First-principles data

## indium(III) bromide [C2/m, #12]
r2SCANh results
lattice parameter a: 6.804 Å
lattice parameter b: 11.772 Å
length of lattice vector c: 6.939 Å
unit cell parameter beta: 107.87 deg
observed: a = 6.646, b = 11.641, c = 6.633 Å (diffraction, on the paper's own axes)

## Heusler Co2TiSn [Fm-3m]
HSE06 hybrid DFT results
Co spin moment: 1.56 Bohr magnetons
Ti spin moment: 0.61 Bohr magnetons
observed: ordered moment 1.03 μB (for Co, Moment per Co)

## hexagonal yttrium orthoaluminate [P6$_3$/mmc, #194]
BEEF-vdW results
V/N: 12.1 Å3/atom
observed: volume 12.34 Å³/atom (diffraction)

## C15 LaRh2 [Fd-3m]
BLYP results
V/N: 20.2 Å3/atom
observed: volume 18.49 Å³/atom (diffraction)

## L12 Pd$_3$Pb
vdW-DF-cx results
lattice parameter a: 4.048 Å
observed: a = 4.022 Å (ordered Cu3Au type)

## Rb3Ta2AsS11 [Cc]
HSE06 hybrid DFT results
calculated band gap E$_g$: 2.87 eV
observed: optical gap 2.21 eV (powder, electronic absorption spectroscopy)

## fcc Ca [Fm-3m]
DFT-LDA results
magnetization M: 0.00 μ_B/atom

## orthorhombic LaFeO3 [Pnma]
r2SCAN meta-GGA results
lattice parameter a: 5.581 Å
lattice parameter b: 7.861 Å
length of lattice vector c: 5.553 Å
observed: a = 3.92 Å (perovskite, on the paper's own axes)

## bütschliite K$_2$Ca(CO$_3$)$_2$
revTPSS, Reuss's bound, as under hydrostatic pressure results
bulk elastic modulus: 37 GPa
observed: bulk modulus 48.8 GPa (single crystal, 298 K, single-crystal synchrotron XRD in helium to 6 GPa)

## gamma′-trinickel aluminide [Pm$\bar{3}$m, #221]
PBE0 results
elastic modulus C$_{33}$: 249 GPa
elastic modulus C$_{44}$: 141 GPa
elastic modulus C$_{66}$: 141 GPa
observed: C44 125.1 GPa (single crystal, 300 K)

## La$_4$FeSb$_2$Se$_{10}$ [Pbcm, #57]
HSE06 hybrid DFT results
E$_f$: -1.50 eV atom⁻¹

## Li$_2$In$_2$SiS$_6$ [Cc, #9]
PBE0 results
calculated band gap E$_g$: 4.00 eV
observed: band gap 3.61 eV (powder)